| crystal | space group | system | method | remark | result | expt. |
|---|---|---|---|---|---|---|
| Zn2SiO4 | I-42d | -0.75% biaxial strain in the (001) plane | HSE06@PBE | - | theoretical band gap 4.7 eV | unstrained Zn2SiO4 (willemite, R-3): band gap 5.4 eV |
| ordered Ba0.5Ca0.5MnBi2 | P4mm | biaxially strained by +1% in the (100) plane | GGA-PBE | not the ground state; doubtful | N(E) within ~0.2 eV of EF 0.617 states/eV per atom | - |
| BiNbTe4 | P2_1/m | under 3 GPa | r²SCAN+D3(BJ) | - | volume per atom 28 Å³ per atom | - |
| BiAlO3 | R3m | - | GGA-PBE | - | heat of formation -2.0 eV atom⁻¹ | - |
| SnTe | P6_3/mmc | - | GGA-PBEsol | - | volume per atom 39 Å³ per atom | SnTe (Fm-3m): volume 31.55 Å³/atom (diffraction) |
| tetragonal PbTiO3 | - | -0.8% axial strain in the [001] direction | HSE | - | theoretical smallest valence-to-conduction band gap at the same k-point 3.923 eV | - |
| Sc2GaAl3N6 | Cm | - | LDA | doubtful | directionally averaged hole effective mass (harmonic mean) 2.767 m0 | - |
| ordered CuIn0.5Al0.5Se2 | P-3m1 | - | GGA-PBE | - | me* 0.13 m0 | - |
| Nd2CuO4 | I4/mmm | - | r²SCAN+rVV10 | - | net magnetization 0.8 μB/atom | - |
| ZrO2 | Pca21 | - | rigid-ion Morse (force field) | - | energy difference ΔE with respect to the fluorite structure -17.92 meV/atom | - |
| BaCd4La | F-43m | -1.5% axial strain in the [001] direction | PET-OMAD-S (machine-learned potential) | - | volume per atom 27 Å³ per atom | - |
| Pt3CuAl4 | R3 | - | EAM (force field) | - | volume per atom 15 Å³ per atom | - |
| ordered Ge0.25Si0.75O2 | Immm | - | GGA-PBE | - | E − E(Cmmm ordering) 2.957 meV/atom | - |
| Mg2SiO4 | Fd-3m | - | HSE06+D3(BJ) | - | theoretical band gap 6.8 eV | Mg2SiO4 (forsterite, Pnma): band gap 8.7 eV (300 K, normal-incidence specular reflectance) |
| ordered SnMoS0.5Se3.5 | P3m1 | biaxially strained by +1.6% in the (11-20) plane | rev-vdW-DF2 | - | N(E) within ~0.4 eV of EF 0.388 states/eV per atom; total energy per atom referenced to zero strain 2.718 meV/atom; average of the two in-plane principal stresses (tension taken as positive) 1.140 GPa | - |
| ordered Mg0.5Hg0.5S0.25Te0.75 | Pmm2 | - | r²SCAN | - | theoretical band gap 0.8 eV | - |